DFT results

r2SCAN0 run on rhombohedral Zn₅MgS₄Te₂ (R3, #146) finished: calculated smallest direct gap = 3.438 eV, median energy of the optical transitions = 7.568 eV
r2SCAN0 run on ScGa2AlN4 (Pm), +2.25% shear strain between [100] and [010] finished: calculated smallest direct gap = 4.983 eV
HSE06+D3(BJ) run on rhombohedral Hf₂PtSe₆ (hafnium platinum selenide) (R3̄, #148) finished: calculated smallest direct gap = 1.703 eV
r2SCAN+rVV10 run on monoclinic Ga₂AlN₃ (gallium aluminum nitride) (Cm, #8), Cm ordered phase, 50% dissimilar pairs finished: calculated smallest direct gap = 3.073 eV [experimental value: Ga2AlN3 (alloy, P63mc): band gap = 4.09 eV (film, photoluminescence peak)]